Simulation summary

1. RuGeSi [P-62m, No. 189]: PET-OMat-S (machine-learned potential) lowest Γ-point phonon frequency excluding acoustic modes (imaginary reported as negative) 66.80 1/cm
2. β-disodium disulfide, +2% biaxial strain in the (0001) plane: LDA V/N 21.0 A^3/atom [observed: unstrained NaS (R-3m): volume 26.23 Å³/atom (diffraction)]
3. GaAlB3N5 [R3m, No. 160], +0.75% biaxial strain in the (0001) plane: MS0 strain energy E_s 1.252 meV/atom, average in-plane stress (tensile positive) 4.530 GPa
4. Rb2CsTcO4 [I-4]: r2SCAN+D3(BJ) calculated VBM–CBM gap 1.28 eV
5. ordered Ru2Ge0.5Si0.5 [P4/mmm, No. 123]: r2SCAN D_calc 9.284 g/cc, average nearest-neighbour interatomic distance 2.427 Å, lattice parameter along the a axis 3.984 Å, length of lattice vector c 5.691 Å, mean Ru-site bond distance (CN = 9) 2.644 Å
6. wurtzite ZnS [P63mc], +1.5% uniaxial strain along [1-100]: r2SCAN average strain perpendicular to the loading direction -0.426 %
7. Mg5Pd [P-62m, No. 189]: HSE06 calculated VBM–CBM gap 0.00 eV
8. ordered Sn0.125Ge0.625Si0.25 [Cmm2, No. 35], +1.5% biaxial strain in the (001) plane: r2SCAN lattice parameter along the a axis 8.212 Å, lattice parameter b 8.232 Å, length of lattice vector c 5.665 Å, D_calc 4.666 g/cc, average nearest-neighbour interatomic distance 2.473 Å, shortest Ge–X distance (X in the first shell) 2.448 Å
9. cubic diamond (carbon), -0.5% uniaxial strain along [110]: PBEsol V/N 5.6 A^3/atom [observed: unstrained C (Fd-3m): volume 5.67 Å³/atom (303 K, diffraction)]
10. Sr2MoH2 [Fmmm, No. 69]: r2SCAN calculated VBM–CBM gap 0.00 eV
11. WNbC [P-3m1]: r2SCAN mean density of states in a window of roughly ±0.2 eV centred on E_F 0.374 states/eV per atom, isotropically averaged Drude plasma energy 5.376 eV, basal-plane Drude plasma energy ħω_p 5.319 eV, c-axis Drude plasma frequency 5.487 eV, directionally averaged resistivity–mean free path product 11.07 10⁻¹⁶ Ω m², ρλ figure of merit for basal-plane transport 11.01 10⁻¹⁶ Ω m²
12. RhPt2 [Immm, No. 71]: r2SCAN (remark: without LO-TO splitting) ω_max(Γ) 182 1/cm